Simulation summary

We ran r²SCAN on V4FeNiO12 (P2/m) and found that its bulk modulus K is 61 GPa.
When the (21-31) surface of Nd3HoZr4O14 (R-3m) is calculated with r²SCAN, the specific surface energy is 1.2 J m-2.
We ran r²SCAN on half-Heusler SnGaLi and found that its modulus of rigidity is 38 GPa and its Young's modulus E is 91 GPa.
Measurements on Ti5Sb3 (Pnma) find a volume of 19.00 Å³/atom (diffraction). We ran r²SCAN on Ti5Sb3 (Pnma) and found that its average volume per atom is 19 Å3/atom.
When the (110) facet of Sc4LiO5 (I4/m) is calculated with r²SCAN, the E_vac − E_F is 2.7 eV.
When GdFe3Al9 (C2/m) is calculated with r²SCAN, the ΔE_f is -0.3 eV/atom.
We ran r²SCAN on half-Heusler CoHfSb (spin-restricted) and found that its average volume per atom is 18 Å3/atom.
When Lu2BaTe4 (Pnma) is calculated with G0W0 with the Wannier-Mott model (from r2SCAN) (remark: with the binding by the Wannier-Mott model), the calculated optical gap E_opt from G_0W_0 plus the Bethe-Salpeter equation is 1.75 eV and the G0W0-BSE energy of the first direct exciton is 1.75 eV.
When interstitial iron in ordered Cd0.5Zn0.5Te (I-42d) is calculated with r2SCAN+rVV10 (remark: may include the filling of a band), the binding energy for single-Fe insertion is -3.09 eV.
We ran r²SCAN on VTi4Si3 (I4/mcm) and found that its bulk modulus K is 162 GPa.
We ran r²SCAN on the (110) facet of Pb3Hg (P4/mmm) (remark: on (110), N next to Pb, H to Hg and Pb) and found that its NH3 dissociated-state energy with the fragments next to each other (r2SCAN meta-GGA) is 1.29 eV.
When MgZn4Te5 (P3m1) is calculated with r²SCAN, the bulk modulus K is 46 GPa.
When the (331) facet of Zn3Ti3N (Fd-3m) is calculated with r²SCAN, the specific surface energy is 2.1 J m-2.
We ran r²SCAN on a neutral strontium monovacancy in AgSr (Pnma) and found that its change in net magnetic moment per vacancy is 0.00 μ_B.
We ran r2SCAN+U on Ti3CrLa3O12 (Pm) and found that its maximum atomic magnetic moment μ_max is 2.35 μ_B, its saturation magnetization is 0.00 T and its FM stabilisation energy against the most favourable competing order is -9 meV per magnetic atom.
When indium gallium zinc oxide (ZnInGaO4) (Cmcm) is calculated with r²SCAN, the bulk modulus K is 169 GPa.